First-principles data

Task: estimate the GGA-PBEsol result for CoFe in P-6m2, No. 187 (-1% [0001] uniaxial strain) (remark: doubtful).
Answer: V/N 10 Å^3/atom
When unstrained CoFe (Pm-3m) is measured, the volume is 11.66 Å³/atom (diffraction).

Q: What does r²SCAN+D3(BJ) give for LiCuS in F-43m, No. 216?
A: The electron band mass is 0.25 mₑ.

Q: What does GW (G₀W₀@PBE) give for Ge<sub>5</sub>STe<sub>4</sub> in Cm, No. 8 (biaxial ε<sub>∥</sub> = +1.2%, (001) plane)?
A: The theoretical minimum direct band gap is 0.896 eV.

Q: What does GGA-PBE give for Ni<sub>3</sub>SnPbS<sub>2</sub> in R-3m, No. 166 (biaxial ε<sub>∥</sub> = +1%, (0001) plane)?
A: The lattice strain Δd/d<sub>0</sub> of the (0001) planes is -1.121 %.